DFT results

| formula | space group | case | measured | method | remark | result |
|---|---|---|---|---|---|---|
| (010) In2Ga2P3Bi surface | Cm | film 8.2 angstroms in thickness | - | DFT (LDA) | - | electron affinity 4.0 eV |
| (110) Li4NH surface | I41/a | film 5.1 angstroms in thickness | - | LAK | - | ionization potential 3.4 eV |
| FePt2Hg | P4/mmm | - | - | DFT (LDA) | - | magnetic moment 0.9 μB/atom |
| SrCu4As2 | R-3m | - | - | DFT-PBEsol | - | density of states within about 0.4 eV of the Fermi level 0.255 states/eV per atom |
| (100) IrO2 surface | P42/mnm | film 4.5 angstroms in thickness | - | DFT-PBE | - | density of states within about 0.2 eV of the Fermi level 0.945 states/eV per atom |
| (11-20) NbBSi2 surface | R3m | film 6.2 angstroms in thickness | - | DFT-PBE | - | work function 3.9 eV |
| (11-20) PbSnSSe surface | R3m | film 8.5 angstroms in thickness | - | DFT-HSE06 | - | computed band gap 1.6 eV |
| (10-10) ordered ZnS0.5Se0.5 surface | P63mc | film 10.1 angstroms in thickness | - | DFT-PBEsol | - | surface energy 0.5 J/m2 |
| Li3AgMg2C4O12 | P1 | - | - | r2SCAN+rVV10 | doubtful: it includes the strain energy of another functional's geometry | energy of mixing from Ag2MgC2O6 and Li2MgC2O6 in the R-3 structure 22.90 meV/atom |
| WReSe4 | Cm | 2D sheet, N = 3 layers | - | PBE+D3(BJ) | - | work function 4.1 eV |
| FeNi4 | I4/m | neutral Ni vacancy (VNi), 30-atom cell, Fe-rich growth conditions | - | DFT-PBE | - | formation energy 1.5 eV |
| stishovite (SiO2) | P42/mnm | (001) slab, film 6.7 angstroms in thickness | SiO2 (amorphous): ionisation energy 9.4 eV | DFT-PBE | - | ionization potential 6.8 eV |
| (100) NbMo surface | Cmmm | film 6.5 angstroms in thickness | - | DFT-PBEsol | doubtful: it includes the strain energy of another functional's geometry | surface energy 3.5 J/m2 |
| (001) SnPb2S3 surface | Immm | film 12.4 angstroms in thickness | - | HSEsol | - | computed smallest direct gap 1.086 eV |
| ordered PtPdGe0.5Si1.5 | Pm | Ga replacing Si (GaSi) (site 2 of 3), 8.33% Ga substitution | - | DFT-PBEsol | - | density of states within about 0.4 eV of the Fermi level 0.255 states/eV per atom |
| Si3CGe2 | Cm | neutral Ge antisite on the Si site (GeSi) (next to 1 C), 30-atom host supercell, chemical potentials taken from the elemental phases | - | PET-MAD-S 1.6 (machine-learned potential) | - | formation energy 0.4 eV |
| Cs2KGaCl6 | F-43m | - | - | PET-OMat-S (machine-learned potential) | - | formation energy -1.8 eV/atom |
| (100) Ni3Fe surface | Pmmn | film 8.0 angstroms in thickness | - | DFT-PBEsol | - | surface energy 2.4 J/m2 |
| Pt3NiSi4 | Pm | Ga replacing Pt (GaPt) (site 1 of 3), 8.33% Ga substitution | - | DFT-PBE | - | lattice constant a 5.517 Å; lattice constant b 3.596 Å; lattice constant c 5.925 Å; mean distance from the doped site to its 10 nearest neighbours 2.670 Å; change in volume per atom 0.687 % |
| WSeS | C2/m | - | - | TPSS | doubtful: it includes the strain energy of another functional's geometry | formation energy -0.7 eV/atom |
| PdAgCu2 | P4/mmm | neutral Cu vacancy (VCu), 32-atom host supercell, chemical potentials taken from the elemental phases | - | DFT-PBEsol | - | formation energy 1.1 eV |
| AuCuIn2O4 | C2/m | - | - | PBE+D3(BJ) | doubtful: the gap is so narrow that the bands may be crossed or inverted | computed band gap 0.1 eV |
| TaMoSe2Te2 | P3m1 | neutral interstitial H (H_i), periodic cell with 24 atoms | - | r2SCAN+rVV10 | - | density of states within about 0.4 eV of the Fermi level 0.264 states/eV per atom |
| tetrataenite (NiFe) | - | - | volume 11.49 Å³/atom (diffraction) | MACE-MPA-0 (machine-learned potential) | - | volume 11 Å³/atom |